## trigonal SrGaSnH (space group P3m1, No. 156)
GGA-PBEsol results
remark: without LO-TO splitting
maximum zone-center phonon frequency (no LO-TO splitting): 1192 cm-1

## trigonal TiRu₃Nb₂ (space group P3̄m1, No. 164)
GGA-PBEsol results
remark: without LO-TO splitting
maximum zone-center phonon frequency (no LO-TO splitting): 217 cm-1

## cubic AgCuAl (space group F4̄3m, No. 216)
SevenNet-0 (machine-learned potential) results
remark: without LO-TO splitting
maximum zone-center phonon frequency (no LO-TO splitting): 226 cm-1

## gamma-KNO₃, pressurized to 8 GPa
GGA-PBEsol results
remark: without LO-TO splitting
maximum zone-center phonon frequency (no LO-TO splitting): 1383 cm-1

## L12 Ni₃Si, +1.6% [111] uniaxial strain, lateral dimensions fixed
GFN1-xTB (tight binding) results
remark: without LO-TO splitting
maximum zone-center phonon frequency (no LO-TO splitting): 156 cm-1

## ZnSe
GGA-PBE results
remark: without LO-TO splitting
maximum zone-center phonon frequency (no LO-TO splitting): 195 cm-1
expt.: highest zone-centre phonon = 207 cm⁻¹ (zincblende, Raman scattering)

## trigonal Pb₂ZnTe₃ (space group P3̄m1, No. 164)
GGA-PBEsol results
remark: without LO-TO splitting
maximum zone-center phonon frequency (no LO-TO splitting): 125 cm-1

## trigonal MgHg₂Te₃ (space group P3m1, No. 156)
GGA-PBEsol results
remark: without LO-TO splitting
maximum zone-center phonon frequency (no LO-TO splitting): 247 cm-1

## CsCl-type LuAu, +1.5% isotropic strain within the (001) plane
GGA-PBEsol results
remark: without LO-TO splitting
maximum zone-center phonon frequency (no LO-TO splitting): 86 cm-1

## tetragonal NbRuRhAl (space group P4mm, No. 99)
GGA-PBEsol results
remark: without LO-TO splitting
maximum zone-center phonon frequency (no LO-TO splitting): 347 cm-1

## RuAl (space group P213)
GGA-PBEsol results
remark: without LO-TO splitting
maximum zone-center phonon frequency (no LO-TO splitting): 407 cm-1

## rock-salt HfC, [001] axis strained uniaxially by -1.5%
PET-OMAD-S (machine-learned potential) results
remark: without LO-TO splitting
maximum zone-center phonon frequency (no LO-TO splitting): 457 cm-1